Crystal & Symmetry & Case & measured & Method & Calculated E_g (direct) [eV] \\
\hline
CdZn3Se4 & P-43m & - & CdZn3Se4 (alloy, F-43m): band gap 2.46 eV (film, 15 K, photoluminescence) & DFT-PBEsol & 0.974 \\
monoclinic Ga2Ag2STe3 & C2, no. 5 & at 1.5 GPa & - & HISS+SOC & 1.774 \\
orthorhombic SnLi2GeTe4 & Fmm2, no. 42 & - & - & hybrid DFT (HSE06) & 0.934 \\
orthorhombic GaIn4P3As2 & Imm2, no. 44 & - & - & evGW@r2SCAN & 1.049 \\
trigonal AlBNP & P3m1, no. 156 & - & - & DFT-PBEsol & 1.256 \\
Ca2LaTaO6 & R-3 & - & - & DD-RSH-CAM+SOC & 6.888 \\
orthorhombic Cd3PbSe3Te & Pmm2, no. 25 & +1.5% biaxial strain in the (010) plane & - & hybrid DFT (HSE06) & 2.207 \\
monoclinic Y4GaInN6 & Cm, no. 8 & - & - & evGW@r2SCAN & 2.072 \\
monoclinic NbBiO4 & C2/c, no. 15 & - & NbBiO4 (P-1): band gap 3.36 eV (powder, diffuse reflectance) & hybrid DFT (HSE06) & 3.819 \\
zincblende CdTe & F-43m, no. 216 & +1.5% shear strain between [001] and [110] & unstrained CdTe (zincblende, F-43m): band gap 1.4 eV & optB88-vdW & 0.439 \\
In2Ga2AlAs5 & I-4m2 & - & - & hybrid DFT (HSE06) & 1.100 \\
In2Al3GaAs4P2 & Cm & at 4 GPa & - & DFT (LDA) & 0.785 \\
Ga2AlBN4 & P-42m & - & - & B3PW91 & 4.655 \\
Ca2CdIBr5 & Cm & +2.4% uniaxial strain along [010], other dimensions held & - & rev-vdW-DF2 & 2.742 \\
tetragonal NbSbP2O10 & P4mm, no. 99 & -1.6% biaxial strain in the (001) plane & - & DFT (LDA) & 1.858 \\
Sn4Se7S & Cm & - & - & hybrid DFT (HSE06) & 1.272 \\